crystal	space group	system	method	remark	result	expt.
tetragonal In2GeSTe2 (110) surface	I4mm, tetragonal	11.8 Å film	r²SCAN	doubtful	WF 4.2 eV	-
tetragonal intermetallic Sc2HfIr9	P4/mmm, tetragonal	neutral B at an interstitial site, 24-atom cell, from the pure elements	AM05	doubtful: it includes the strain energy of another functional's geometry	ΔEf -1.8 eV	-
tetragonal intermetallic Zr4PtIn2Ga	I4/mmm, tetragonal	-	HSE	-	mean density of states in a window of roughly ±0.4 eV centred on EF 0.544 states/eV per atom; E_mix (ref. Zr4PtIn3 and Zr4PtGa3, both P4/mmm) 16.02 meV/atom	-
hexagonal NaBeAs (sodium beryllium arsenide)	P6_3/mmc, hexagonal	neutral native As interstitial, 54-atom cell, from the pure elements	MACE-MPA-0 (machine-learned potential)	-	ΔEf 1.2 eV	-
tetragonal intermetallic TaCo2Al5	I4/mmm, tetragonal	neutral vacant Ta site, 40-atom cell	LDA	-	mean density of states in a window of roughly ±0.4 eV centred on EF 0.365 states/eV per atom	-
Zn2TeSe	P4mm	-	rVV10	-	mean atomic volume 26 Å³/atom	-
monoclinic In3GaAl4N8 (indium gallium aluminum nitride)	Cm, monoclinic	-	LDA	-	calculated widest DOS gap near the Fermi level EF 1.175 eV; calculated E_gap (HOMO-LUMO) 1.175 eV	-
cubic Ti3AuN (titanium gold nitride)	Pm-3m, cubic	neutral vacant Au site, 35-atom cell, from the pure elements	GGA-PBEsol	-	ΔEf 4.3 eV	-
triclinic intermetallic Pt4Cu3Al3	P1, triclinic	neutral vacant Pt site (next to 3 Al, 5 Cu and 3 Pt), 30-atom cell, from the pure elements	HSE	doubtful: it includes the strain energy of another functional's geometry	ΔEf 1.7 eV	-
triclinic KCl3 (potassium chloride)	P-1, triclinic	(001) face, 15.2 Å film	HSEsol	-	electron affinity (EA) 4.2 eV	-
orthorhombic intermetallic CaNiGa4 (001) surface	Pmma, orthorhombic	20.5 Å film	GGA-PBEsol	-	mean density of states in a window of roughly ±0.2 eV centred on EF 0.291 states/eV per atom	-
monoclinic Na2CdSiSeS3	Cm, monoclinic	-	r2SCAN+D3(BJ)	doubtful: it includes the strain energy of another functional's geometry	formation energy per atom -1.1 eV/atom	-
Ti3Co2Ga3	P-62m	(10-10) surface, 17.1 Å film	LDA	-	WF 4.2 eV	-
triclinic InGa3PAs3 (010) surface	P1, triclinic	6.0 Å film	r²SCAN	-	surface energy σ 0.7 J/m^2	-
orthorhombic intermetallic Cu4Sn3Bi	Pmm2, orthorhombic	Bi-site Pb, 1 in 4	r²SCAN	-	energy of substitution -0.1 eV	-
NaCoF3	Cmcm	(110) surface, 11.4 Å film	r²SCAN	-	surface energy σ 0.7 J/m^2	-
orthorhombic CuC2N3	Cmcm, orthorhombic	Cu-site Ir, 1 in 6	TM	doubtful: it includes the strain energy of another functional's geometry	energy of substitution 2.9 eV	-
MgHgS2	Cm	Au substituting for Mg (site 2 of 2), 1 in 8	GAM	doubtful: it includes the strain energy of another functional's geometry	energy of substitution 3.3 eV	-
orthorhombic intermetallic ScZnIn2	Cmcm, orthorhombic	-	r2SCAN+rVV10	-	mean density of states in a window of roughly ±0.2 eV centred on EF 0.326 states/eV per atom	-
monoclinic V5S8 (vanadium sulfide)	C2/m, monoclinic	-	r²SCAN	-	mean density of states in a window of roughly ±0.4 eV centred on EF 0.496 states/eV per atom; spin polarization near EF 17.54 %; highest spin moment of any atom 1.701 μB	ordered moment 1.5 μB (for V, neutron diffraction)
orthorhombic In2Al2PSb2As	Cmm2, orthorhombic	-	r²SCAN	-	mean atomic volume 28 Å³/atom	-
TaNiAl2	P4/mmm	-	r2SCAN+rVV10	-	mean atomic volume 14 Å³/atom	-
monoclinic Ag2Al2SeS3	C2, monoclinic	-	WC	doubtful: it includes the strain energy of another functional's geometry	formation energy per atom -0.7 eV/atom	-
NiTe	R3m	sheet, 3 layers	HSE06+D3(BJ)	-	WF 4.9 eV	-
orthorhombic intermetallic Ta3W13	Amm2, orthorhombic	Ta-site Hf (next to 2 Ta and 6 W), 1 in 6	TM	doubtful: it includes the strain energy of another functional's geometry	energy of substitution 0.4 eV	-
TaNi3	R-3m	-	HISS	-	mean density of states in a window of roughly ±0.4 eV centred on EF 0.243 states/eV per atom	-
cubic Ga3BN4	P-43m, cubic	-	GGA-PBEsol	-	formation energy per atom -0.6 eV/atom	-
monoclinic Ag2Ga2STe3	C2, monoclinic	Te-site Sb (site 1 of 2), 1 in 12	MACE-MPA-0 (machine-learned potential)	-	energy of substitution 0.8 eV	-
hexagonal Sn (0001) surface	P6_3/mmc, hexagonal	15.1 Å film, hydrogen-capped	r²SCAN	-	slab thickness between the outermost non-H nuclei 12.21 Å; shortest distance between non-H atoms 2.823 Å	-
monoclinic Pb4Sn2S2TeSe3	Cm, monoclinic	-	GGA-PBEsol	-	formation energy per atom -0.5 eV/atom	-
rhombohedral Y3ScO6 (yttrium scandium oxide)	R-3, rhombohedral	Y-site Mn, 8.33% Mn	HSE	-	a-axis length 9.339 Å; lattice parameter c 10.88 Å; average of the 6 shortest interatomic distances from the doping site 2.189 Å; change in average atomic volume -1.909 %	-
monoclinic HfTiGe2O8	P2, monoclinic	neutral H at an interstitial site, 24-atom cell, from the pure elements	r2SCAN+D3(BJ)	-	ΔEf 1.1 eV	-